Calculated properties

K4FeOsRu2O12 (R3m) was studied in DFT-PBEsol (remark: doubtful), where its magnetic moment equals 0.20 μ_B/atom. tetragonal La₂FeAlO₆ (I4/m) was studied in AM05+U (remark: not the ground state), where its maximum atom-resolved spin moment equals 4.252 μB. Within DFT-PBEsol, monoclinic Cs₂Ga₂As₂O (C2/m) is found to have a bulk elastic modulus of 30 GPa. Within DFT-r2SCAN, a neutral Mo vacancy (next to 2 Cr, 8 Ir and 2 Mo) in Mo2CrIr5 (Amm2) (32-atom cell) is found to have an average nearest-neighbor outward relaxation at the defect site of -0.022 Å and a maximum host-atom displacement of 0.065 Å. Within DFT-PBEsol, tetragonal Fe₃Co₄ (I4/mmm) is found to have a cell length a of 2.792 Å, a cell length c of 19.58 Å, a density of 8.774 g/cm3, an average nearest-neighbor distance ⟨dNN⟩ of 2.400 Å and a shortest interatomic distance d_min of 2.386 Å. Within DFT-HSE06, neutral Ni on the Fe site (next to 7 Fe, 4 Ga and 3 Ni) in rhombohedral Fe₄NiGa₂ (R-3m) (pure-element reservoirs, 28-atom supercell) (remark: doubtful: it includes the strain energy of another functional's geometry) is found to have a defect formation enthalpy ΔHf of -0.89 eV. A substitutional Te impurity at the I site in monoclinic antimony sulphoiodide (C2/m) (site fraction 1/12) was studied in r2SCAN+rVV10, where its net spin magnetic moment per cell equals 1 μB and its maximum atom-resolved spin moment equals 0.493 μB. Within DFT-HSE06, a substitutional W impurity at the Si site in wurtzite carborundum (site fraction 1/36) is found to have a calculated energy separation between the highest filled and lowest empty states of 1.404 eV, a net spin magnetic moment per cell of 2 μB and a maximum atom-resolved spin moment of 1.354 μB. Within SevenNet-0 (machine-learned potential), monoclinic Sc₂Cu₄Ni₂Ge (C2/m) is found to have a transverse sound velocity vt of the polycrystalline aggregate of 2.049 km s⁻¹ and an elastic-constant Debye temperature TD of 285.0 K. Within DFT-HSE06, monoclinic Y₃Sc₂ (001) (C2/c) (film thickness 12.4 Å) (remark: doubtful: it includes the strain energy of another functional's geometry) is found to have a surface energy per unit area of 1.25 J m-2. A substitutional Pb impurity at the Al site (site 3 of 7) in monoclinic ordered Ga₀.₁₂₅Al₀.₈₇₅P₀.₅As₀.₅ (Cm) (doped with 14.3% lead) was studied in DFT-PBEsol, where its calculated largest eigenvalue gap in the neighborhood of the Fermi level equals 0.677 eV and its calculated energy separation between the highest filled and lowest empty states equals 0.000 eV. Within CHGNet 0.3.0 (machine-learned potential), tetragonal RhPb₂ (I4/mcm) is found to have a cell volume per atom of 23.2 Å³ per atom. When RhPb2 (I4/mcm) is measured, the volume is 21.64 Å³/atom (diffraction). Within MACE-MPA-0 (machine-learned potential), orthorhombic Ba₂Sr₂O₃ (Cmm2) is found to have a formation energy from the elements of -2.20 eV/atom. The (10-10) surface of Mg3Y2Au4 (P-3m1) (4.1 Å film) was studied in DFT-r2SCAN, where its E_vac − EF equals 3.10 eV. monoclinic YHOSe (010) (P2₁/m) (film thickness 13.8 Å) was studied in DFT-r2SCAN, where its surface energy per unit area equals 0.71 J m-2. Within PET-OMAD-S (machine-learned potential), a substitutional Au impurity at the Cu site in hexagonal SrNiCuSi (P-6m2) (site fraction 1/8) is found to have a substitution energy E_sub of -0.22 eV. Within MACE-MPA-0 (machine-learned potential), tetragonal ordered Mg₀.₅Zn₀.₅Hf₂ (110) (P4/mmm) (film thickness 8.9 Å) is found to have a surface energy per unit area of 1.57 J m-2. Within DFT-r2SCAN, Pd substituting for Nb in AlB2-type NbB2 (P6/mmm) (1 in 8) (remark: doubtful: it includes the strain energy of another functional's geometry) is found to have a substitution energy E_sub of 3.37 eV. monoclinic SnBiAs₃S₇ (Cm) was studied in PET-MAD-S 1.6 (machine-learned potential) (remark: doubtful: the cell and its end members may not have kept one structure), where its ΔH_mix relative to SnBi₄S₇ (Cm) and SnAs₄S₇ (Cm) equals 17.66 meV per atom. tetragonal CaIrSn (100) (P4/nmm) (film thickness 11.0 Å) was studied in DFT-PBEsol, where its DOS within ~0.2 eV of EF equals 0.597 states/eV per atom. Within DFT-HSE06, tetragonal Zr₂Pt₂GaBi (110) (I-42d) (film thickness 4.5 Å) is found to have a calculated VBM–CBM gap of 0.00 eV. orthorhombic IrIn₃ (110) (Pnma) (film thickness 8.3 Å) was studied in DFT-r2SCAN, where its surface energy per unit area equals 0.89 J m-2. Within PET-OMat-S (machine-learned potential), a neutral La interstitial in tetragonal ordered LaNi₂In₀.₅Ga₁.₅ (P-4m2) (pure-element reservoirs, 30-atom supercell) is found to have a defect formation enthalpy ΔHf of 2.44 eV. tetragonal Ba₂La₄Sb₃O₂ (I4/mmm) was studied in DFT-r2SCAN, where its cell length a equals 4.974 Å, its cell length c equals 27.32 Å, its density equals 6.033 g/cm3, its average nearest-neighbor distance ⟨dNN⟩ equals 2.809 Å and its shortest interatomic distance d_min equals 2.524 Å. monoclinic ordered Zr₀.₅Ti₁.₅VC₃ (110) (C2/m) (film thickness 8.7 Å) was studied in DFT-r2SCAN, where its calculated VBM–CBM gap equals 0.00 eV. Within DFT-PBEsol, cubic MnRhCoGa (110) (F-43m) (film thickness 4.1 Å) is found to have a calculated VBM–CBM gap of 0.00 eV. cubic Pd₆Ag₂B (111) (Fm-3m) (film thickness 18.5 Å) was studied in DFT-HSE06, where its calculated VBM–CBM gap equals 0.00 eV. Within r2SCAN+D3(BJ)-ATM, a substitutional Nb impurity at the Te site in tetragonal Fr₄TeO₅ (I4) (site fraction 1/4) (remark: doubtful: the cell's symmetry or starting geometry may have kept it from a lower structure) is found to have a substitution energy E_sub of -4.56 eV. Neutral Zn on the Co site in monoclinic CoZnO₂ (Pc) (pure-element reservoirs, 32-atom supercell) was studied in DFT-PBEsol, where its defect formation enthalpy ΔHf equals -1.65 eV. A 2D sheet of rhombohedral hafnium(IV) telluride (R-3m) (1L) was studied in HSE12 (remark: doubtful), where its calculated VBM–CBM gap equals 0.41 eV. Neutral I on the Cl site (1-fold site) in monoclinic iodine(I) chloride (Cm) (32-atom supercell, I-rich conditions) was studied in rVV10, where its defect formation enthalpy ΔHf equals -0.81 eV. Within DFT-HSE06, a substitutional Ga impurity at the Cd site (site 4 of 4) in trigonal MgCd₂S₃ (P3m1) (site fraction 1/12) is found to have a calculated largest eigenvalue gap in the neighborhood of the Fermi level of 2.081 eV and a calculated energy separation between the highest filled and lowest empty states of 0.000 eV.